Calculations on a tetragonal IrCuAl4(1 0 0) slab (I422) (film thickness 6.1 Å) with DFT (PBE) yield a work function of 4.33 eV. With DFT (r2SCAN), we obtain for an aluminum-for-tin substitution in rock salt SnP (site fraction 1/16) a substitution energy of -0.52 eV. Calculations on a neutral zirconium vacancy defect in monoclinic ordered Hf0.5Zr0.5H2 (C2/m) (supercell size: 24 atoms) with DFT (PBE) yield a density of states within about 0.4 eV of the Fermi level of 0.227 states/eV per atom. With DFT (r2SCAN), we obtain for a (0 1 0)-oriented surface of demicheleite-(I) (BiSI) (Pnma) (film thickness 6.2 Å) a surface energy of 0.39 J/m². With DFT (LDA), we obtain for akimotoite (MgSiO3) (R-3) a volume of 8.6 Å³ per atom. In the lab, it shows a volume of 8.75 Å³/atom (diffraction). With PBE+D3(BJ), we obtain for a free-standing 2D crystal of tetragonal Ge2CO2 (I-4m2) (5-layer) an electron effective mass of 0.28 electron masses. With DFT (r2SCAN), we obtain for a neutral antimony vacancy defect in pyrite-type PtSb2 (24-atom supercell, Sb-rich conditions) a formation energy of 2.72 eV. With SevenNet-0 (machine-learned potential), we obtain for monoclinic Ge2Sb2Se2Te3 (Cm) a formation energy of -0.15 eV per atom.